{"formula": "SnGeSi2O8", "sg": "C2", "case": "-1.6% uniaxial strain along [100]", "xc": "DFT (PBEsol)", "V/N [A^3/atom]": 15.2}
{"formula": "Bi2RuFeO6", "sg": "R3", "xc": "SevenNet-0 (machine-learned potential)", "Hill shear modulus [GPa]": 27.08, "E_VRH [GPa]": 73.41, "elastic constant C11 [GPa]": 142.7, "elastic constant C12 [GPa]": 97.42, "elastic constant C13 [GPa]": 57.82, "elastic constant C33 [GPa]": 92.66}
{"formula": "TiGa2O5", "sg": "No. 15", "case": "+1.6% uniaxial strain along [010]", "xc": "DFT (PBE)", "strain-induced change in total energy [meV atom⁻¹]": 1.707, "uniaxial stress (tension positive) [GPa]": 3.401}
{"formula": "Sb10Se3", "sg": "No. 166", "xc": "r2SCAN+rVV10", "calculated E_gap [eV]": 0.00}
{"formula": "β-Si3N4", "case": "started as P63/m", "experiment": "volume 10.40 Å³/atom (295 K, diffraction)", "xc": "PET-OMat-S (machine-learned potential)", "V/N [A^3/atom]": 10.6}
{"formula": "AlGa2N3", "sg": "No. 156", "case": "P3m1 order with 17% unlike pairs", "xc": "PET-OMAD-S (machine-learned potential)", "energy per atom referenced to the P3m1-ordered phase with 33% unlike pairs [meV atom⁻¹]": -0.190}
{"formula": "AuCl", "case": "two-dimensional (2D) nanosheet, -0.5% biaxial strain in its plane", "xc": "HSE06 hybrid DFT", "ionisation energy [eV]": 6.55}
{"formula": "ordered In0.5Al0.5N", "sg": "No. 156", "case": "+1.5% biaxial strain in the (0001) plane, other dimensions held", "experiment": "In0.5Al0.5N (alloy, wurtzite, P63mc): optical gap 2.56 eV (film, sputtered on sapphire, degenerate n-type 10^20-10^21 cm-3, Burstein-Moss shifted)", "xc": "GW (G₀W₀@PBE)", "calculated Eg^dir [eV]": 1.445}
{"formula": "MnFe2Ni", "sg": "P4/mmm", "case": "+2% uniaxial strain along [001]", "xc": "DFT-LDA", "remark": "doubtful", "average transverse strain [%]": -0.642}
{"formula": "α-quartz SiO2", "case": "-0.75% biaxial strain in the (0001) plane", "experiment": "unstrained SiO2 (P3221): volume 12.58 Å³/atom (298 K, diffraction)", "xc": "PET-OMat-S (machine-learned potential)", "V/N [A^3/atom]": 13.1}
{"formula": "SnTiSr2O6", "sg": "No. 123", "case": "P4/mmm order with 33% unlike pairs", "xc": "rigid-ion Morse (force field)", "V/N [A^3/atom]": 12.8}
{"formula": "ordered Zn3P1.5As0.5", "sg": "No. 166", "xc": "PET-MAD-S 1.6 (machine-learned potential)", "wavenumber of the lowest-lying optical phonon at the Brillouin zone centre (negative if imaginary) [cm^-1]": -37.14}
{"formula": "Sn3Ge4Si3", "sg": "Cm", "xc": "HSEsol", "calculated Eg^dir [eV]": 0.761}
{"formula": "CuMgP", "sg": "No. 62", "xc": "DFT (PBE)", "E_form [eV per atom]": -0.45}
{"formula": "Pt3PdGe4", "sg": "No. 6", "case": "+2.25% biaxial strain in the (010) plane", "xc": "DFT (PBE)", "V/N [A^3/atom]": 17.1}
{"formula": "In2Ga3AlP6", "sg": "Cm", "xc": "GFN1-xTB (tight binding)", "θD from elastic constants [K]": 348.1}
{"formula": "VTaC2", "sg": "No. 123", "xc": "DFT (PBE)", "density of electronic states g(E) within roughly 0.2 eV on either side of the Fermi level [states/eV per atom]": 0.495, "⟨vF⟩ [10⁵ m/s]": 5.261}
{"formula": "Al3B5N4As4", "sg": "Cm", "xc": "DFT (PBE)", "E_form [eV per atom]": -0.23}
{"formula": "ordered Hf0.25Zr0.75O2", "sg": "No. 115", "xc": "DFT (PBEsol)", "average electron effective mass [m_0]": 0.82}
{"formula": "YLuO3", "sg": "No. 156", "xc": "DFT-LDA", "V/N [A^3/atom]": 12.4}
{"formula": "SnCdCu2O4", "sg": "No. 164", "case": "+0.75% biaxial strain in the (0001) plane", "xc": "DFT-LDA", "net magnetization [μB/atom]": 0.06}
{"formula": "CoPtOSe", "sg": "No. 160", "case": "-3.6% biaxial strain in the (10-10) plane, other dimensions held", "xc": "DFT (PBE)", "calculated E_gap [eV]": 0.00}
{"formula": "MgGeO2", "sg": "No. 12", "xc": "RPBE", "calculated E_gap [eV]": 2.18}
{"formula": "Cs2PbF6", "sg": "Fm-3m", "case": "at 2 GPa", "xc": "r2SCAN meta-GGA", "remark": "doubtful", "harmonic average of the effective mass of holes over crystal directions [m_0]": 4.670}